First-principles data

CaPtPdGa2 (space group P4/nmm), (100) surface, 6.1 Å film by DFT-LDA => workfunction 3.72 eV
Sr2Au3Al6 (10-10) (space group P-62m), film thickness 6.9 Å by r2SCAN+SOC => workfunction 3.42 eV
Ti2VSn (110) (space group P4/mmm), film thickness 7.0 Å by DFT-LDA => workfunction 4.73 eV
Zr2NiZn3, (10-10) surface slab, ≈9-Å-thick layer, indices in the ordered crystal's lattice basis by GGA-PBEsol => workfunction 3.76 eV
IrRh2Pt (space group R-3m), (11-20) surface, 8.1 Å film by MS0 => workfunction 4.84 eV
LiH2N, neutral vacancy on the Li sublattice (V_Li) in a sheet, periodic cell with 48 atoms by GGA-PBEsol => workfunction 4.64 eV
Ta4Al5 (100) (space group I4/mmm), film thickness 8.8 Å by HSE => workfunction 3.86 eV
NbCr2Se6 (space group C2/m), sheet, 2 layers by HSE => workfunction 6.04 eV
La3Ni7Cu2 (100) (space group C2/m), film thickness 4.1 Å by HSE (remark: doubtful) => workfunction 3.31 eV
1T'-tungsten(IV) telluride (space group P2_1/m), two-dimensional crystal, 3L by optB88-vdW => workfunction 4.55 eV; vs observed: WTe2 (Pmn21): work function 4.9 eV ((001) face, laser ARPES)
Y5SiSe5 (space group C2/m), (100) surface, 12.1 Å film by r²SCAN => workfunction 3.33 eV
Ti3Ag (space group P4/nmm), (100) surface, 4.3 Å film by HSE (remark: doubtful: the cell's symmetry or starting geometry may have kept it from a lower structure) => workfunction 3.52 eV
LiYbCu2P2 (space group P-3m1), (10-10) surface, 13.6 Å film by HSE => workfunction 5.11 eV
Sc2In2GaN5 (100) (space group C2/m), film thickness 4.6 Å by r2SCAN+SOC (remark: doubtful) => workfunction 4.85 eV
Y2PdAs2 (10-10) (space group P6_3mc), film thickness 14.7 Å by GGA-PBEsol => workfunction 3.53 eV
CaCu2Al (11-20) (space group R-3m), film thickness 12.6 Å by r²SCAN => workfunction 4.05 eV
Zr2Ni4ZnAl (space group P-3m1), (10-10) surface, 14.1 Å film by DFT-LDA => workfunction 4.07 eV
ZrAg2In (space group Fm-3m), (110) surface, 9.5 Å film by r²SCAN => workfunction 4.49 eV
CaTi2Ga4 (space group I4/mmm), (100) surface, 3.4 Å film by r2SCAN+SOC => workfunction 4.52 eV
YAu2In (10-10) (space group P6_3/mmc), film thickness 12.2 Å by r²SCAN => workfunction 3.66 eV
Nb2GaC (niobium gallium carbide) (space group R-3m), (11-20) surface plane, film thickness 7.8 Å by r²SCAN => workfunction 3.52 eV
SrMg4Ga2 (100) (space group Cmmm), film thickness 11.3 Å by GGA-PBEsol => workfunction 3.72 eV
CaYSeS (11-20) (space group R3m), film thickness 9.9 Å by GGA-PBEsol => workfunction 2.45 eV
NdTe (neodymium monotelluride), (001) surface slab, thickness t ≈ 10 Å by PBEsol+U (remark: doubtful: the run may have ended in a false, metastable or unconverged electronic or spin state) => workfunction 3.29 eV